Calculated properties

## B1 CSi
LAK results
remark: doubtful: it includes the strain energy of another functional's geometry
formation energy: 0.62 eV/atom
measured: CSi (phase not stated): formation enthalpy -65.3 kJ/mol (298 K, marked uncertain)

## Cu2O (space group Pn-3m)
PET-OMat-S (machine-learned potential) results
remark: without LO-TO splitting
highest zone-center phonon frequency: 617 cm-1
measured: highest zone-centre phonon 605 cm⁻¹ (cuprite, single crystal, infrared reflectance with Kramers-Kronig transformation)

## CoCuF3 (space group R-3c)
PBE+U results
lattice constant a: 5.473 Å
lattice constant c: 13.99 Å

## stishovite (SiO2) (space group P42/mnm), at 12 GPa
GW (G0W0@PBE) results
theoretical band gap: 8.51 eV
measured: SiO2 (P42/mnm) at ambient pressure: optical gap 8.75 eV (single crystal, 290 K, optical absorption threshold)

## SSeW (space group P-6m2), +2.4% biaxial strain in the (0001) plane
PBE+D3(BJ) results
strain normal to the (0001) plane: -0.886 %

## B3CoHf3Ru2 (space group Amm2), +1% biaxial strain in the (100) plane
PBE results
remark: doubtful: the average over energy may be far from the value at the Fermi level itself, and can even change the other way
density of states within about 0.2 eV of the Fermi level: 0.237 states/eV per atom

## CsCl-type HgMn
PBE results
net magnetic moment: 0.00 μB/atom

## AlLa2MnO6 (space group R-3)
PBE results
formation energy: -2.94 eV/atom

## orthorhombic Se2Si (space group Ibam), -0.5% biaxial strain in the (100) plane
rev-vdW-DF2 results
hole mass (harmonic mean over directions): 1.213 m_e

## C5Ta3WZr (space group Cm), -0.75% biaxial strain in the (010) plane
MACE-MPA-0 (machine-learned potential) results
volume: 11.2 Å³/atom

## ordered Ga0.5Al0.5As0.25Sb0.75 (space group Pm)
MACE-MPA-0 (machine-learned potential) results
shear modulus (Hill average): 26.76 GPa
Young's modulus (Hill average): 68.67 GPa
Poisson's ratio (Hill average): 0.283
Vickers hardness (empirical estimate): 4.041 GPa
longitudinal speed of sound in a polycrystal: 4.348 km/s
transverse speed of sound in a polycrystal: 2.392 km/s

## C3Ge3Si8Sn2 (space group P3m1), +2% uniaxial strain along [0001]
PBE results
mean transverse strain: -0.652 %

## AlIn5Sb6 (space group Cm), +0.75% uniaxial strain along [010]
PBE results
volume: 35.5 Å³/atom

## ordered W0.75Mo0.25S1.25Se0.75 (space group Pm)
rev-vdW-DF2 results
lattice constant a: 5.566 Å
lattice constant b: 3.219 Å
lattice constant c: 12.74 Å
density: 7.600 g/cm³
mean distance to the nearest neighbour: 2.445 Å
β of the conventional cell: 90.46 °

## ordered In0.625Ga0.375Se (space group P3m1), +2.4% shear strain between [0001] and [1-100]
HSE06@PBE results
theoretical smallest direct gap: 1.012 eV

## HfNbO4 (space group Pc)
HSEsol results
theoretical band gap: 0.00 eV